Calculated properties

Pb2FeNbO6 (P4/mmm) by CHGNet 0.3.0 (machine-learned potential) (remark: not the ground state) → volume 13.3 Å³/atom
In4P2AsSb (Cm) by PBEsol → volume 28.2 Å³/atom
LiAg3 (P63/mmc), +3% biaxial strain in the (0001) plane, other dimensions held by PBE+D3(BJ)-ATM → density of states at the Fermi level 0.313 states/eV per atom, energy relative to the unstrained cell 15.21 meV/atom, mean in-plane stress, positive in tension 4.639 GPa
ZnSnO3 (R3c) by MACE-MPA-0 (machine-learned potential) → energy relative to the R32 structure -18.05 meV/atom
β-K2CO3 (C2/c) by r2SCAN → calculated smallest direct gap 4.637 eV
TiNbRu4Al2 (R-3m) by PET-OMat-S (machine-learned potential) (remark: without LO-TO splitting) → highest zone-center phonon 306 cm-1
rock-salt LuS (Fm-3m), under biaxial strain of -3% in the (110) plane, other dimensions fixed by AM05+SOC → calculated band gap 0.00 eV
ScAl2B2N5 (R3m) by PBEsol → lowest optical phonon at the zone centre (negative if imaginary) -88.31 cm⁻¹, mean electronic relative permittivity 5.740, long-wavelength refractive index (mean over directions) 2.396, birefringence (extraordinary less ordinary index) -0.095
Sr2CaTi2O7 (I4mm), +2.25% biaxial strain in the (100) plane by PBE → lattice constant c 20.61 Å, density 4.393 g/cm³, mean distance to the nearest neighbour 2.120 Å, shortest distance from Ca to its first shell of neighbours 2.464 Å, longest distance from Ca to its first shell of neighbours 2.796 Å, strain normal to the (100) plane -1.250 %
AlGaP2 (P-4m2), uniaxial strain ∥ [110]: -2.25% by GFN1-xTB (tight binding) → volume 21.8 Å³/atom
SrZnTaO4 (I4mm), on the lattice of SrZnRuO4 by revPBE → calculated band gap 0.00 eV
Ge2Si (I-4m2), +1% biaxial strain parallel to (001) by HSE06@PBE → calculated band gap 0.85 eV
GeSb2Se2Te2, freestanding sheet, in-plane strain: +1.2%, biaxial by HSE06@PBE → calculated smallest direct gap 1.006 eV
Cu2As2O7 (C2), -2% biaxial strain in the (100) plane by PBE (remark: not the ground state) → lattice constant a 7.585 Å, lattice constant b 8.181 Å, lattice constant c 4.924 Å, density 4.544 g/cm³, mean distance to the nearest neighbour 1.741 Å, shortest distance from As to its first shell of neighbours 1.679 Å [lab value: unstrained Cu2As2O7 (monoclinic): density 4.67 g/cm³]
BaHfO2 (R3m) by PBE (remark: doubtful: it includes the strain energy of another functional's geometry) → formation energy -2.32 eV/atom
SrBiCuS3 (Cmcm) by MACE-MPA-0 (machine-learned potential) → lowest optical phonon at the zone centre (negative if imaginary) 25.08 cm⁻¹
3C-SiC (F-43m), -3% biaxial strain parallel to (001) by non-SCC DFTB (tight binding) → volume 10.1 Å³/atom [lab value: unstrained SiC (F-43m): volume 10.35 Å³/atom (diffraction)]
BN, sheet, +0.75% biaxial strain in its plane by Tersoff (force field) (remark: without LO-TO splitting) → highest zone-center phonon 1619 cm-1
HfTaSi2O8 (C2/m), -0.75% biaxial strain parallel to (100) by r2SCAN+D3(BJ) (remark: doubtful) → density of states within about 0.4 eV of the Fermi level 0.082 states/eV per atom
Sc2Ti2O7 (C2/m), uniaxial strain ∥ [100]: +0.75% by rigid-ion Morse (force field) → energy relative to the unstrained cell 0.296 meV/atom, uniaxial stress, positive in tension 0.954 GPa
In2AlSb2As (P3m1), +2.4% biaxial strain parallel to (0001) by r2SCAN (remark: without LO-TO splitting) → highest zone-center phonon 343 cm-1
Mg2GeO2Te2 (Cm) by PBEsol → mean distance from the Te site to its first shell of neighbours 2.637 Å
PbMnTiO4 (I4mm) by LDA+U → largest spin moment on one atom 3.513 μB
SnGeSi2O8 (C2) by MACE-MPA-0 (machine-learned potential) → formation energy -2.30 eV/atom